Simulation summary

| compound | space group | case | theory | remark | result | experiment |
|---|---|---|---|---|---|---|
| RuRh | R-3m | (11-20) biaxial strain, ε = -1.5% | revTPSS | doubtful: the average over energy may be far from the value at the Fermi level itself, and can even change the other way | density of states within about 0.2 eV of the Fermi level 0.987 states/eV per atom | - |
| alpha-germanium(II) selenide | - | under uniaxial strain of +0.75% in the [001] direction | r2SCAN+rVV10 | - | electron effective mass 0.25 electron masses | - |
| InGaSe2 | - | sheet, +2% uniaxial strain along a shortest lattice vector, other dimensions held | PET-OMat-S+D3(BJ) (machine-learned potential) | - | lowest optical phonon at the zone centre (negative if imaginary) 40.46 cm⁻¹ | - |
| In3GaP4 | Cm | (100)-plane biaxial strain: +1%, cell clamped out of plane | PBE | - | electron effective mass 0.05 electron masses | - |
| B2AsSb | P3m1 | - | PBEsol | - | calculated band gap 0.51 eV | - |
| Na2Be2AsSb | P-6m2 | - | PBEsol | - | lowest optical phonon at the zone centre (negative if imaginary) 56.62 cm⁻¹ | - |
| Co3Fe | P4/mmm | - | PBE | not the ground state | formation energy 0.10 eV per atom | - |
| In2S3 (indium sulphide) | R-3c | - | PET-MAD-S 1.6 (machine-learned potential) | - | formation energy -0.77 eV per atom | In2S3 (I41/amd): formation enthalpy -355.8 kJ/mol, or -0.7375 eV/atom (298 K) |
| CsPtGe3 | I4mm | - | PET-OMat-S (machine-learned potential) | - | lowest optical phonon at the zone centre (negative if imaginary) 84.54 cm⁻¹ | - |
| β-trisilicon tetranitride | P63/m | under uniaxial strain of +0.75% in the [0001] direction | non-SCC DFTB (tight binding) | - | lowest optical phonon at the zone centre (negative if imaginary) 132.6 cm⁻¹ | - |
| Cu3Au-type Pt3Zn | - | - | PBEsol | without LO-TO splitting | highest zone-center phonon 198 cm⁻¹ | - |
| Sn (elemental tin) | Pm-3m | - | PBE | - | volume 29.2 Å³ per atom | Sn (I41/amd): volume 27.05 Å³/atom (diffraction) |
| hcp platinum | - | - | PBE | without LO-TO splitting | highest zone-center phonon 170 cm⁻¹ | - |
| HfTe2 (hafnium(IV) telluride) | P-3m1 | - | PBE+D3(BJ) | - | volume 28.6 Å³ per atom | - |
| CdGa2SiO6 | P-3m1 | - | PBE+D3(BJ) | - | formation energy -1.68 eV per atom | - |
| HgCdSTe | P-4m2 | - | PBE+D3(BJ) | - | formation energy -0.38 eV per atom | - |